Simulation summary

1. rhombohedral K2LiAlH6 in No. 166: DFT (PBE) calculated minimum direct band gap 2.90 eV
2. Sillén-type BaBiO2Br in No. 63: HSE06 hybrid DFT calculated minimum direct band gap 4.33 eV
3. monoclinic AgAuBr4 in No. 15: HSE06 hybrid DFT calculated minimum direct band gap 1.53 eV
4. tetragonal Li4IrO5 in No. 87: r2SCAN meta-GGA calculated minimum direct band gap 0.62 eV
5. trigonal lithium thiogallate in No. 152: HSE06 hybrid DFT calculated minimum direct band gap 3.80 eV; vs experiment: LiGaS2 (orthorhombic Pna21): band gap = 4.15 eV (single crystal, optical absorption)
6. tetragonal Fe2Sc2F13 in No. 81: r2SCAN meta-GGA calculated minimum direct band gap 0.88 eV
7. alpha-GaPO4 in P3121: HSE06 hybrid DFT calculated minimum direct band gap 6.79 eV; vs experiment: band gap = 7.1 eV
8. cubic LiPbCl3 in No. 206: r2SCAN+rVV10 calculated minimum direct band gap 4.20 eV